Simulation summary

1. MgCd2ZnO4 (space group P2/m), neutral Zn vacancy, 32-atom cell, from the pure elements: LDA (remark: doubtful: it includes the strain energy of another functional's geometry) E_form 4.52 eV
2. tetragonal AlZn3 (space group No. 123): PBEsol (remark: doubtful) avg. Fermi velocity vF 11.72 10⁵ m/s
3. TaSnS4 (space group C2/m): rev-vdW-DF2 calculated band gap 0.00 eV
4. CdZnO2 (space group Cmmm), In substituting for Cd, 1 in 8: SevenNet-0 (machine-learned potential) substitutional energy -0.79 eV
5. orthorhombic Au2BaSe4Si (space group No. 23), neutral silicon on the gold site (Si(Au)), simulation box of 32 atoms: HSE06 calculated gap between the highest occupied and lowest unoccupied levels 0.699 eV, total spin magnetic moment of the cell 1 μ_B, largest single-site spin moment (m_max) 0.146 μ_B
6. tetragonal Fe7Mn (space group No. 139), (100) facet, film thickness 3.9 Å: PBEsol+SOC (remark: doubtful) workfunction 4.90 eV
7. dimanganese arsenide, (110) thin film, ca. 8 Å thick, outermost manganese exchanged for copper: optPBE-vdW (remark: doubtful) workfunction 4.60 eV
8. monoclinic Ge4Se5Sn4Te3 (space group No. 6): rev-vdW-DF2 formation energy per atom -0.27 eV per atom
9. K2NiF4-type dicalcium silicate (space group No. 139): HSE06 lattice parameter a 3.567 angstrom, c 11.62 angstrom, density 3.868 g/cm³, average nearest-neighbor distance ⟨dNN⟩ 1.940 angstrom, minimum nearest-neighbour distance 1.783 angstrom; vs expt.: a = 3.564, c = 11.66 Å (α_HP); Ca2SiO4 (larnite (β), P21/c): density = 3.28 g/cm³ (measured specific gravity)
10. trigonal As3Ga4P (space group No. 156), neutral phosphorus on the gallium site (P(Ga)) (site 7 of 8), simulation box of 48 atoms: r2SCAN calculated widest DOS gap near the Fermi level EF 0.284 eV, calculated gap between the highest occupied and lowest unoccupied levels 0.139 eV; vs expt.: As3Ga4P (alloy, F-43m): band gap = 1.72 eV (film, photoluminescence)
11. Hf2PtSe4Te2, neutral platinum on the selenium site (Pt(Se)) (site 3 of 4) in a sheet, simulation box of 27 atoms: WC ionization potential 4.96 eV
12. monoclinic Mo3S5Se3Ti (space group No. 8): rev-vdW-DF2 D(E) averaged from about 0.4 eV below to about 0.4 eV above EF 0.327 states/eV per atom
13. infinite-layer CaCuO2, scandium replacing calcium (Sc(Ca)), on 1 of 8 sublattice sites: r²SCAN+D3(BJ)-ATM+SOC substitutional energy -1.38 eV
14. Ba2BiI (space group R-3m), (11-20) surface, 12.6 Å film: SevenNet-l3i5 (machine-learned potential) E_surf 0.33 J/m^2
15. cubic Bi4Ce3LaNi4 (space group No. 215): PET-OMat-S (machine-learned potential) formation energy per atom -0.62 eV per atom
16. triclinic AlSr3Zn3 (space group No. 2): TM D(E) averaged from about 0.4 eV below to about 0.4 eV above EF 0.710 states/eV per atom
17. orthorhombic GaSi2Ta5 (space group No. 69), zinc replacing gallium (Zn(Ga)), on 1 of 4 sublattice sites: HSE06 (remark: doubtful: it includes the strain energy of another functional's geometry) substitutional energy 1.02 eV
18. trigonal AgAu (space group No. 164): r²SCAN+rVV10 (remark: doubtful) D(E) averaged from about 0.4 eV below to about 0.4 eV above EF 0.323 states/eV per atom
19. L12 Rh3Ta, tin replacing rhodium (Sn(Rh)), on 1 of 24 sublattice sites: HSE06 substitutional energy 0.47 eV
20. trigonal AsPdZr (space group No. 157), hafnium replacing zirconium (Hf(Zr)), on 1 of 9 sublattice sites: r2SCAN substitutional energy 0.44 eV
21. hexagonal CInNbTa (space group No. 187), (11-20) facet, film thickness 6.3 Å: HSE06 calculated band gap 0.00 eV
22. orthorhombic Al6Co5Ir (space group No. 65), (010) facet, film thickness 12.1 Å: PBEsol E_surf 2.41 J/m^2
23. monoclinic Bi2RhY (space group No. 12), gold replacing rhodium (Au(Rh)), on 1 of 8 sublattice sites: r2SCAN (remark: doubtful: the cells may differ in a second way, such as a distortion that only some of them made, so their differences needn't come from the stated change) D(E) averaged from about 0.4 eV below to about 0.4 eV above EF 0.499 states/eV per atom
24. AuBiSr2, (110) thin film, ca. 8 Å thick, outermost bismuth exchanged for arsenic: PBEsol average nearest-neighbor distance ⟨dNN⟩ 3.227 angstrom, thickness d from the bottommost to the topmost atom 5.341 angstrom, distance from a substituted site to the nearest host atom in the film 3.196 angstrom
25. triclinic La13Zn2 (space group No. 2), gold replacing zinc (Au(Zn)), on 1 of 4 sublattice sites: r2SCAN substitutional energy -1.05 eV
26. monoclinic In6Pt7RhSc2 (space group No. 6): PET-OMat-S (machine-learned potential) formation energy per atom -0.64 eV per atom
27. monoclinic AgCl6InRb (space group No. 5), (100) facet, film thickness 6.9 Å: HSE06 calculated band gap 0.00 eV
28. AgAu2InSb2 (space group P-4m2), Li substituting for Ag, 1 in 4: HSE06 substitutional energy -1.47 eV
29. orthorhombic Al2Ti (space group No. 59), (010) facet, film thickness 9.4 Å: r2SCAN workfunction 3.99 eV
30. Ti2MoPd (space group Fm-3m): r2SCAN D(E) averaged from about 0.4 eV below to about 0.4 eV above EF 0.535 states/eV per atom
31. monoclinic Ga3In12N13Si2 (space group No. 5), well-separated dopants: r²SCAN+D4 calculated gap between the highest occupied and lowest unoccupied levels 0.000 eV
32. tetragonal As2BaNiV (space group No. 119), (100) facet, film thickness 5.9 Å: MACE-MPA-0 (machine-learned potential) E_surf 1.00 J/m^2